Simulation summary

Calculations on a neutral vacant Pd site (Va_{Pd}) (site 3 of 4) in PtPd9Bi2 (P4/mmm, No. 123) (supercell size: 24 atoms, reference: pure elements) with SevenNet-0 (machine-learned potential) yield a formation energy of 0.39 eV. With r2SCAN, we obtain for the Pd8AuIn2(0 0 1) surface (C2/m, No. 12) (12.1 Å slab) a work function of 4.42 eV. Calculations on the Fe8Al3(10-11) surface (R-3m, No. 166) (3.4 Å slab) with PBEsol+SOC yield a theoretical band gap of 0.00 eV. With PBEsol, we obtain for bcc Fe (Im-3m) a lattice constant a of 2.788 Å. Experiment gives it a = 2.87 Å (approximate). With LDA, we obtain for the (110) surface of CaBi (P4/mmm) (10.5 Å film) (remark: doubtful) a density of states within about 0.2 eV of the Fermi level of 0.326 states/eV per atom. With rVV10, we obtain for Lu substituting for Zr in ZrS3 (P21/m) (1 in 8) (remark: doubtful: the moment doesn't fit the electron count, so bands are partly filled on this k-mesh) a theoretical widest gap near the Fermi level of 1.057 eV and a theoretical gap between filled and empty levels of 0.000 eV. Experiment gives undoped ZrS3 (P21/m) a band gap of 1.91 eV. With revTPSS, we obtain for the SrAg2SeTe(11-20) surface (P3m1, No. 156) (9.0 Å slab) an ionization energy of 4.38 eV. With r2SCAN, we obtain for a Cu-for-Se substitution (Cu_{Se}) (site 1 of 3) in HfSe3 (P21/m, No. 11) (1 out of 24) a theoretical gap between filled and empty levels of 0.000 eV. Calculations on CaHF (Pmc21, No. 26) with PBEsol yield an electron effective mass of 1.18 electron masses. With BLYP, we obtain for the (10-11) surface of hcp Al (P63/mmc) (6.5 Å film) a density of states within about 0.2 eV of the Fermi level of 0.455 states/eV per atom. Calculations on CuAl2O4 (I41/amd, No. 141) with r2SCAN (remark: doubtful: it relaxed to a cell whose proportions differ from the given one's by over 8%) yield a density of states within about 0.4 eV of the Fermi level of 0.125 states/eV per atom, a spin polarisation near the Fermi level of -92.30 % and a largest spin moment on one atom of 0.714 μB. With PBEsol, we obtain for a Fe-for-Nb substitution (Fe_{Nb}) in Cr3Si-type Nb3Al (1 out of 24) a density of states within about 0.4 eV of the Fermi level of 1.188 states/eV per atom. With WC, we obtain for the (110) surface of RuFeRhGa (F-43m) (6.3 Å film) a work function of 4.68 eV. Calculations on a C-for-N substitution (C_{N}) (site 4 of 8) in Cr2HfZrN4 (R3m, No. 160) (with 12.5% carbon) with HSE06 yield a net spin moment of the cell of 9.189 μB and a largest spin moment on one atom of 2.543 μB. Calculations on TiTa4Mo5 (P4/mmm, No. 123) with PBEsol yield a formation energy of -0.16 eV per atom. With HSE06, we obtain for Sb substituting for Sn in Cd2SnSiO6 (R3) (1 in 4) a theoretical widest gap near the Fermi level of 2.926 eV and a theoretical gap between filled and empty levels of 0.000 eV.